Sr2Hg4CdIn (R-3m) (under uniaxial strain of +0.8% in the [1-100] direction) was studied in PET-MAD-S 1.6 (machine-learned potential), where its cell volume per atom equals 26 A^3/atom.
Within PET-MAD-S 1.6 (machine-learned potential), Zn3Sn2Te5 (C2/m) is found to have a cell volume per atom of 27 A^3/atom.
Within SCAN, rhombohedral antimony (R-3m) (under biaxial strain of -1% in the (0001) plane) is found to have a cell volume per atom of 30 A^3/atom. Experiment gives unstrained Sb (R-3m) a volume of 29.99 Å³/atom (78 K, diffraction).
CaMg2PBi (P3m1) (under biaxial strain of +2.4% in the (11-20) plane) was studied in MACE-MPA-0+D3(BJ) (machine-learned potential), where its cell volume per atom equals 25 A^3/atom.
Sr3MnVO7 (Amm2) was studied in PBE+U, where its cell volume per atom equals 13 A^3/atom.
potassium iodide (KI) (Fm-3m) was studied in DFT (PBEsol), where its cell volume per atom equals 43 A^3/atom. In experiments on it, the volume is 44.09 Å³/atom (diffraction).
Within revPBE, Nb (Im-3m) is found to have a cell volume per atom of 18 A^3/atom. Experiment gives Nb (Im-3m) a volume of 18.07 Å³/atom (diffraction).
Within DFT-LDA, Sn2CGe (Pmm2) is found to have a cell volume per atom of 20 A^3/atom.
Within r2SCAN meta-GGA, alpha-ZrSi (Pnma) (-2.4% biaxial strain in the (001) plane) is found to have a cell volume per atom of 17 A^3/atom. In experiments on unstrained ZrSi (Pnma), the volume is 17.41 Å³/atom (diffraction).
InAlO3 (Pm-3m) (8 GPa) was studied in DFT (PBEsol), where its cell volume per atom equals 10 A^3/atom.
strontium nitride bromide (Sr2NBr) (R-3m) was studied in DFT (PBE), where its cell volume per atom equals 25 A^3/atom. When it is measured, the volume is 24.37 Å³/atom (diffraction).
wurtzite GaAs (P63mc) was studied in DFT (PBEsol), where its cell volume per atom equals 23 A^3/atom. Measurements on GaAs (F-43m) find a volume of 22.59 Å³/atom (diffraction).
rock-salt LiCl (Fm-3m) was studied in PBE+D3(BJ), where its cell volume per atom equals 16 A^3/atom. In experiments on it, the volume is 17.00 Å³/atom (diffraction).
ordered RuGe0.5Si0.5 (P4/mmm) (under biaxial strain of +1% in the (110) plane) was studied in DFT (PBE), where its cell volume per atom equals 14 A^3/atom.
KLiTe2 (P63/mmc) (at 2 GPa) was studied in PET-OMAD-S (machine-learned potential), where its cell volume per atom equals 31 A^3/atom.
Within DFT (PBEsol), PdIn (Pm-3m) (at 3 GPa) is found to have a cell volume per atom of 17 A^3/atom.
Within MACE-MPA-0 (machine-learned potential), Li2Mg (Fd-3m) is found to have a cell volume per atom of 20 A^3/atom.
Within RPBE+D3, cuprite (cuprous oxide) is found to have a cell volume per atom of 14 A^3/atom. Experimentally, Cu2O (Pn-3m) has a volume of 12.96 Å³/atom (diffraction).
Within PET-OMat-S (machine-learned potential), ordered Cd0.5Hg0.5Se0.5Te0.5 (Pmm2) is found to have a cell volume per atom of 33 A^3/atom.
TiTaAl6 (Cmmm) (under biaxial strain of -3% in the (010) plane) was studied in r2SCAN meta-GGA, where its cell volume per atom equals 15 A^3/atom.
Within r2SCAN+SOC, Si2GeC (P3m1) is found to have a cell volume per atom of 15 A^3/atom.
2H-molybdenum ditelluride (P6_3/mmc) was studied in DFT-LDA, where its cell volume per atom equals 24 A^3/atom. In experiments on MoTe2 (P63/mmc), the volume is 24.96 Å³/atom (diffraction).
Within PET-OMat-S (machine-learned potential), CsCl-type AuZn (15 GPa) is found to have a cell volume per atom of 15 A^3/atom. When AuZn (Pm-3m) at ambient pressure is measured, the volume is 16.23 Å³/atom (diffraction).
ordered YPd4Ga0.5Al0.5 (Cmmm) was studied in DFT (PBEsol), where its cell volume per atom equals 17 A^3/atom.